Calculated properties

Within HSE06, Ba2MgIn2As4 (C222) is found to have a mean atomic volume of 28.2 Å3/atom.
PtUO4 (C2/m) was studied in r²SCAN+D4, where its mean atomic volume equals 14.8 Å3/atom.
Within r²SCAN+rVV10, Cs2AgScCl6 (Fm-3m) is found to have a mean atomic volume of 27.9 Å3/atom.
K2VF7 (Pmmn) was studied in r²SCAN+rVV10, where its mean atomic volume equals 14.7 Å3/atom.
Mg2TaN3 (Cc) was studied in r2SCAN, where its mean atomic volume equals 10.4 Å3/atom.
Within r2SCAN, Li3SrMg4Pt2 (R-3m) is found to have a mean atomic volume of 19.6 Å3/atom.
Experimentally, NbNi3 (Pmmn) has a volume of 12.44 Å³/atom (diffraction). NbNi3 (P63/mmc) was studied in PBEsol, where its mean atomic volume equals 11.9 Å3/atom.
Within r2SCAN, Pt2HfO6 (P-31m) is found to have a mean atomic volume of 11.4 Å3/atom.